| crystal | space group | case | functional | remark | volume [Å³/atom] | experiment |
|---|---|---|---|---|---|---|
| Zr$_2$Ta$_3$Nb$_3$O$_{12}$ | P1, No. 1 | - | PBEsol | - | 13.8 | - |
| MoRu3 | P63/mmc | - | PBEsol | - | 13.8 | - |
| Cd$_5$SnS$_5$Te | P3m1, No. 156 | - | HISS | - | 22.2 | - |
| HfTiCo2W2 | Imm2 | - | PBEsol | - | 14.9 | - |
| Nb$_2$TiMo | C2/m, No. 12 | - | LDA | - | 16.2 | - |
| ZnYScAl | F-43m | - | HISS | - | 21.1 | - |
| Ag$_2$HgSiSSe$_3$ | Cm, No. 8 | - | PET-MAD-S 1.6 (machine-learned potential) | - | 24.9 | - |
| Pb$_2$CuS$_3$ | Immm, No. 71 | - | HSE12 | - | 23.0 | - |
| antifluorite Li2Te | Fm-3m | -1.5% biaxial strain in the (001) plane | LC-ωPBE | - | 21.7 | unstrained Li2Te (Fm-3m): volume 22.93 Å³/atom (diffraction) |
| TiSi$_2$C$_3$ | P3m1, No. 156 | uniaxially strained by -3% along [0001] | PET-OMat-S (machine-learned potential) | - | 11.2 | - |
| SnBr$_2$I$_2$ | C2/c, No. 15 | pressurized to 4.5 GPa | rVV10 | - | 32.1 | - |
| Li$_3$CuCl$_4$ | I-42m, No. 121 | - | r2SCAN | - | 20.0 | - |
| ZnSnP$_2$ | P-4m2, No. 115 | (001) in-plane biaxial strain of +1.6% | r2SCAN | - | 22.9 | - |
| PbSe$_2$ | I4/mcm, No. 140 | - | MACE-MPA-0 (machine-learned potential) | - | 27.4 | - |
| VS$_2$ | R-3m, No. 166 | - | r2SCAN+D3(BJ)-ATM | - | 18.0 | - |
| ZnTiO$_3$ | P-1, No. 2 | - | SevenNet-0 (machine-learned potential) | - | 14.7 | - |
| SrYAl$_4$ | F-43m, No. 216 | - | r2SCAN+SOC | - | 21.6 | - |
| CsRhSe$_2$ | R-3m, No. 166 | - | r2SCAN | - | 25.6 | - |
| InAl$_2$P$_2$As | I-4m2, No. 119 | (110) in-plane biaxial strain of -3% | MACE-MPA-0 (machine-learned potential) | - | 22.8 | - |
| KAuF$_4$ | I4/mcm, No. 140 | - | r2SCAN | - | 17.0 | volume 17.01 Å³/atom (diffraction) |
| InNbCu$_4$ | F-43m, No. 216 | - | r2SCAN-L | doubtful | 14.2 | - |
| CeIr | P6$_3$/mmc, No. 194 | - | HISS | - | 22.4 | - |
| ScAl$_2$N$_3$ | I-4m2, No. 119 | pressurized to 10 GPa | PET-OMAD-S (machine-learned potential) | - | 11.1 | - |
| GaBr$_2$I | P-1, No. 2 | pressurized to 2 GPa | rVV10 | - | 30.9 | - |
| CaN$_6$ | P2$_1$/m, No. 11 | - | PBEsol | - | 12.9 | - |
| Ga$_5$AlP$_4$As$_2$ | P3m1, No. 156 | - | PET-MAD-S 1.6 (machine-learned potential) | - | 21.3 | - |
| Fr$_2$MnI$_2$Cl$_4$ | I4/mmm, No. 139 | (001) in-plane biaxial strain of +1% | r2SCAN | - | 34.5 | - |
| rock-salt InN | Fm-3m, No. 225 | uniaxially strained by -1.5% along [110] | optB88-vdW | - | 13.2 | unstrained InN (P63mc): volume 15.39 Å³/atom (diffraction) |
| SrCaSb$_4$ | P-1, No. 2 | - | PBEsol | - | 28.9 | - |
| TiVTaC$_3$ | Imm2, No. 44 | - | r2SCAN | - | 10.1 | - |
| K6O2S | P-31m | at 3 GPa | LDA | - | 24.7 | - |
| Ti$_2$Co$_3$NiAl$_6$ | I4mm, No. 107 | pressurized to 6 GPa | OFR2 | - | 12.4 | - |